compound	space group	system	experiment	theory	result
wurtzite gallium antimonide	P6_3mc	-	GaSb (P63mc): band gap = 0.84 eV (nanostructure, monochromated valence EELS onset)	HSE06 hybrid DFT	theoretical Eg 0.70 eV
perovskite NaOsO3	-	-	-	DFT (PBEsol)	formation enthalpy -1.31 eV atom⁻¹
Na2ZrCl6 (sodium hexachlorozirconate)	R-3	ultrathin sheet, N = 4 layers	-	HSE06+D3(BJ)	theoretical direct band gap 5.033 eV
SrHfPt	P4/nmm	(100) surface, 9.3 Å film	-	DFT-LDA	WF 2.47 eV